In the lab, unstrained WO3 (P4/ncc) shows a volume of 13.74 Å³/atom (diffraction). We ran CHGNet 0.3.0 (machine-learned potential) on tetragonal WO3 [P4/ncc] ([110] axis strained uniaxially by +3%) and found that its volume is 14.8 Å³ per atom.
In the lab, unstrained LaAlO3 (R-3c) shows a volume of 10.85 Å³/atom (diffraction). When rhombohedral LaAlO3 [R-3c] (-1% biaxial strain parallel to (0001)) is calculated with PET-MAD-S 1.6 (machine-learned potential), the volume is 10.6 Å³ per atom.